First-principles data

CoO2Zn (Cm) was studied in DFT (PBE), where its cell volume per atom equals 12.2 Å^3/atom.
AgNa5Te3 (P-62m) was studied in DFT (r2SCAN), where its E_f equals -0.81 eV atom⁻¹.
Within DFT (r2SCAN), Hg2La (P6/mmm) (-2% (0001) biaxial strain) is found to have a lattice constant a of 4.916 Å, a unit-cell edge length c of 3.791 Å, a density of 11.30 g/cc, a nearest-neighbor distance averaged over all atoms of 3.030 Å, a d_min(La–first shell) of 3.413 Å and a maximum distance from La to its first-shell neighbors of 3.791 Å. In the lab, unstrained Hg2La (C32, P6/mmm) shows a = 4.95, c = 3.63 Å.
Se4SnZr (P-3m1) (+2.4% (0001) biaxial strain) was studied in HSE06@PBE, where its calculated band-gap energy equals 1.00 eV.
Within GW (G0W0@PBEsol), Li4O6SbY (C2) is found to have a calculated band-gap energy of 5.74 eV.
Within optB88-vdW, GeSSe (P2_1/m) is found to have a calculated band-gap energy of 0.00 eV.
Fe2NbZr (Amm2) was studied in BLYP, where its cell volume per atom equals 15.8 Å^3/atom.
Be2MgN2 (P-3m1) was studied in DFT (LDA), where its hole effective mass (harmonic mean over directions) equals 0.761 m_0.
Within MACE-MPA-0 (machine-learned potential), hafnium monosilicide (Cmmm) is found to have a lowest optical-branch frequency at the BZ center (negative for an imaginary mode) of 29.90 1/cm.
PtCo2NiSi8 (P4/mmm) (at 4 GPa) was studied in LAK, where its calculated band-gap energy equals 0.00 eV.
Within DFT (LDA), MgO (Fm-3m) (+1.5% uniaxial strain along [111]) is found to have a cell volume per atom of 9.1 Å^3/atom. Experimentally, unstrained MgO (Fm-3m) has a volume of 9.28 Å³/atom (77 K, diffraction).
Ag3BiO3 (R3c) was studied in MACE-MPA-0 (machine-learned potential) (remark: without LO-TO splitting), where its top zone-centre optical mode equals 481 1/cm.
Within PBE+U, Mn4AuNi3O12 (Im-3) is found to have a cell volume per atom of 10.1 Å^3/atom.
Within DFT (PBE), ordered CdS0.75Se0.25 (P3m1) (-0.5% (0001) biaxial strain) (remark: without LO-TO splitting) is found to have a top zone-centre optical mode of 280 1/cm.
ordered Sc0.5In0.5N (R-3m) (-1% (0001) biaxial strain) was studied in DFT (PBEsol), where its lattice constant a equals 3.201 Å, its unit-cell edge length c equals 31.55 Å, its density equals 6.681 g/cc, its nearest-neighbor distance averaged over all atoms equals 2.255 Å, its d_min(N–first shell) equals 2.222 Å and its maximum distance from N to its first-shell neighbors equals 2.301 Å.
Within SCAN, Ga3InN5Y (Imm2) is found to have a CBM effective mass of 0.37 m_0.
Within EAM (force field), CoNi2Pt3 (C2/m) is found to have a lowest optical-branch frequency at the BZ center (negative for an imaginary mode) of 83.98 1/cm.
dinickel boride (I4/mcm) (-1% (110) biaxial strain) was studied in DFT (PBE), where its lattice constant a equals 4.970 Å, its unit-cell edge length c equals 4.222 Å, its density equals 8.167 g/cc, its nearest-neighbor distance averaged over all atoms equals 2.122 Å, its d_min(B–first shell) equals 2.111 Å and its maximum distance from B to its first-shell neighbors equals 2.139 Å. When unstrained Ni2B (CuAl2 type, I4/mcm) is measured, a = 4.99, c = 4.244 Å. When unstrained Ni2B (I4/mcm) is measured, the density is 8.03 g/cm³ (X-ray).
Sn3Si (P-4m2) (-4.5% biaxial strain in the (100) plane, other dimensions held) was studied in PET-OMAD-S (machine-learned potential), where its E_strain equals 46.99 meV/atom and its direction-averaged in-plane stress σ_ip (positive for tension) equals -5.997 GPa.
Within revPBE, γ′-CFe4 (spin-unpolarized) is found to have a N(E) within ~0.4 eV of E_F of 2.068 states/eV per atom.
cobalt monosilicide (Fm-3m) was studied in DFT (PBEsol), where its density of states at the Fermi level equals 0.660 states/eV per atom, its mean Fermi velocity ⟨v_F⟩ equals 4.680 10⁵ m/s and its relative energy E_rel (reference: Pmmn structure) equals 553.0 meV/atom.
Hf3Zr2NiSn3 (P63/mcm) was studied in DFT (PBE), where its lattice constant a equals 8.609 Å and its unit-cell edge length c equals 5.829 Å.
scheelite-type potassium perruthenate was studied in SevenNet-0 (machine-learned potential), where its cell volume per atom equals 18.1 Å^3/atom. In the lab, it shows a volume of 17.03 Å³/atom (diffraction).
Within DFT (LDA), C2Se2Zn (Pc) (pressure: 8 GPa) is found to have a cell volume per atom of 13.5 Å^3/atom.
Within MACE-MPA-0 (machine-learned potential), CuH2Li (I-42d) is found to have a polycrystalline shear modulus in the Voigt-Reuss-Hill approximation of 26.49 GPa, a VRH-averaged elastic modulus E of 68.20 GPa, a relative energy E_rel (reference: P4/mmm structure) of -64.97 meV/atom, a ν (Hill average) of 0.287, a longitudinal acoustic velocity (polycrystalline average) of 5.071 km/s and a v_t (polycrystal) of 2.771 km/s.
BaSrTi2O6 (P4mm) (+1.2% uniaxial strain along [100]) was studied in r²SCAN+D3(BJ), where its lowest optical-branch frequency at the BZ center (negative for an imaginary mode) equals -169.5 1/cm.
Within DFT (r2SCAN), a sheet of MoS2Se2Ta is found to have a N(E) within ~0.2 eV of E_F of 0.420 states/eV per atom.
Within HSE06@PBE, Al4NPAs2 (Cm) is found to have a calculated band-gap energy of 0.27 eV.
PbSeSnTe (P4/mmm) (uniaxial strain ∥ [100]: +1.5%) was studied in DFT (r2SCAN), where its E_strain equals 1.161 meV/atom and its uniaxial tensile stress (negative in compression) equals 0.821 GPa.
rock-salt strontium selenide (Fm-3m) was studied in SevenNet-l3i5+D3(BJ) (machine-learned potential), where its E_f equals -2.12 eV atom⁻¹. Measurements on SrSe (Fm-3m) find a formation enthalpy of -385.8 kJ/mol, or -1.999 eV/atom (298 K).
Within PET-OMat-S+D3(BJ) (machine-learned potential), Y2ScInN4 (Cccm) is found to have a bulk modulus K of 166 GPa.
Within GFN1-xTB (tight binding), As5Ga6P (P3m1) is found to have a polycrystalline shear modulus in the Voigt-Reuss-Hill approximation of 28.62 GPa, a VRH-averaged elastic modulus E of 73.75 GPa, an elastic constant C11 of 101.1 GPa, an elastic constant C12 of 40.65 GPa, an elastic constant C13 of 33.94 GPa and an elastic constant C33 of 103.2 GPa.